## C3Si7 [Imm2]
PET-OMAD-S (machine-learned potential) results
volume: 14 Å^3/atom

## BaSrTiO₄ [No. 107]
rigid-ion Morse (force field) results
volume: 15 Å^3/atom

## Co2Ni2HfZrSi4 [C222]
DFT-PBEsol results
volume: 13 Å^3/atom

## ordered SrZr₀.₅Ti₀.₅O₃ [No. 87]
rigid-ion Morse (force field) results
volume: 13 Å^3/atom

## Ga2SeS [P3m1]
PET-OMAD-S+D3(BJ) (machine-learned potential) results
volume: 21 Å^3/atom

## CsGeCl₃ [No. 11]
DFT (r2SCAN) results
volume: 34 Å^3/atom

## Ba₂SeSO₆ [No. 6]
DFT-PBEsol results
volume: 16 Å^3/atom

## pyrite-type RuO₂
DFT (r2SCAN) results
volume: 9 Å^3/atom
experiment: RuO2 (P42/mnm): volume 10.45 Å³/atom (diffraction)

## MnCoSi [Pnma]
MACE-MPA-0 (machine-learned potential) results
volume: 12 Å^3/atom
experiment: volume 12.34 Å³/atom (diffraction)

## ordered Ba₀.₂₅Sr₀.₂₅Ca₀.₅TiO₃ [No. 139]
DFT (r2SCAN) results
volume: 12 Å^3/atom

## PtLi₂H₂ [No. 139]
DFT (LDA) results
volume: 9 Å^3/atom

## Na8TiSiO8 [P1]
DFT-PBEsol results
volume: 13 Å^3/atom

## NiCu [No. 221]
EAM (force field) results
volume: 12 Å^3/atom

## GaBNP [R3m]
DFT-PBE results
volume: 12 Å^3/atom

## ordered CdSe₀.₃₇₅S₀.₁₂₅Te₀.₅ [No. 156]
DFT-PBEsol results
volume: 31 Å^3/atom

## Li₄CuAgAu₂O₄ [No. 42]
DFT-PBEsol results
volume: 13 Å^3/atom